formula, space group, case, method, remark, result, expt.
ScCo4Sn2Ge4, I-42m, "(001) surface, 8.3 Å film", r2SCAN meta-GGA, -, surface formation energy 1.34 J m-2, -
mercury zinc sulfide HgZnS2, Pna21, -, r2SCAN+D4+SOC, -, electron band mass 0.12 m0, -
chalcopyrite CdSiP2, -, "Ga dopant on a Si site (Ga_Si), 1 in 8", r2SCAN meta-GGA, -, lattice parameter along the a axis 5.707 Å; c 10.52 Å; average distance from the dopant site to its 4 nearest neighbors 2.344 Å; atomic volume change ΔΩ/Ω0 0.844 %, -
intermetallic NbPt4Pd2, C2/m, -, PET-OMAD-S (machine-learned potential), -, volume per atom 15.1 Å^3/atom, -
TaMo3Se4Te4, Cm, "neutral O interstitial (O_i), 24-atom cell, from the pure elements", r2SCAN+rVV10, -, formation enthalpy -1.35 eV, -
intermetallic SrCo2Ga5, Immm, "(1 0 0) facet, 4.0 Å film", GGA-PBEsol, -, vacuum work function 3.39 eV, -
Pt5Al, C2/m, "(100) surface, 5.7 Å film", r2SCAN+SOC, -, vacuum work function 5.36 eV, -
D03 Fe3Ga, -, "In dopant on a Fe site (In_Fe) (next to 4 Fe and 4 Ga), 1 in 24", PBEsol+DMFT, -, largest screened d-shell local moment in the paramagnetic phase 2.355 Bohr magnetons; largest instantaneous d-shell magnetic moment 2.629 Bohr magnetons, -
Fe2Co2Ni, I4mm, "(100) surface, 4.9 Å film", HSEsol, "doubtful: the run may have ended in a false, metastable or unconverged electronic or spin state", vacuum work function 4.25 eV, -
intermetallic RuCo3Cu4Au, Imm2, -, GGA-PBEsol, -, "near-Fermi-level density of states (DOS, window half-width ≈ 0.4 eV) 1.007 states/eV per atom; spin polarization P close to the Fermi level -46.07 %; highest spin moment of any atom 1.689 Bohr magnetons", -
Cs2TlRuF6, Fm-3m, "(110) surface, 13.0 Å film", mBEEF, -, CBM depth below vacuum 3.72 eV, -
beryllium zinc telluride BeZn2Te3, -, "(100)-oriented film, about 8 Å thick ({110} on the underlying cubic axes), with S for the outermost Te", HSE06 hybrid DFT, -, CBM depth below vacuum 3.54 eV, -
MgZnSi2O6, C2/c, "(0 0 1) facet, 9.9 Å film", HSE12, -, theoretical band gap 4.76 eV, -
NbPd2, Immm, -, BLYP, -, theoretical band gap 0.00 eV, -
yttrium indium aluminum nitride Y2In3Al3N8, P-4, "neutral vacant Y site (Vac_Y) (site 2 of 2), 32-atom cell, from the pure elements", DFT-LDA, doubtful: it includes the strain energy of another functional's geometry, formation enthalpy 9.52 eV, -
K2MgH4Cr2O10, P-1, "As dopant on an O site (As_O) (site 3 of 5), 1 in 20", r2SCAN meta-GGA, -, net spin magnetisation per cell 1.001 Bohr magnetons; highest spin moment of any atom 0.332 Bohr magnetons, -
indium telluride InTe, R-3m, -, HSEsol, -, theoretical minimum direct band gap 0.871 eV; hole effective mass (harmonic mean over directions) 0.194 m0, "InTe (I4/mcm): band gap 0.22 eV (polycrystal, optical absorption); InTe (tetragonal, I4/mcm): hole mass 0.26 m_e"
Pt2Ni3, R-3m, "Pd substituting for Pt, 1 in 14", GGA-PBEsol, -, lattice parameter along the a axis 2.648 Å; c 31.04 Å; average distance from the dopant site to its 12 nearest neighbors 2.631 Å; atomic volume change ΔΩ/Ω0 -0.154 %, -
hafnium tungsten titanium oxide Hf2WTiO8, Cmm2, -, GGA-PBEsol, -, E_f -2.94 eV per atom, -
intermetallic Sc5RhAu4, P4/mmm, "(1 1 0) facet, 7.0 Å film", HSE06 hybrid DFT, -, vacuum work function 3.58 eV, -
intermetallic Y3PdAg2, P-3m1, "(11-20) facet, 7.5 Å film", HSE06 hybrid DFT, -, theoretical band gap 0.00 eV, -
vanadium ruthenium telluride VRuTe3, R-3, -, BEEF-vdW, doubtful: the cell and its end members may not have kept one structure, ΔE_mix vs. R-3 Ru2Te3 and R-3 V2Te3 -8.672 meV/atom, -
intermetallic Ca2Ir2Ni, Immm, "(1 0 0) facet, 6.5 Å film", v2-sregTM, doubtful, "near-Fermi-level density of states (DOS, window half-width ≈ 0.2 eV) 0.981 states/eV per atom", -
Cu3SbSe4, I-42m, "Nb substituting for Sb, 1 in 4", r2SCAN meta-GGA, -, "near-Fermi-level density of states (DOS, window half-width ≈ 0.4 eV) 0.324 states/eV per atom", -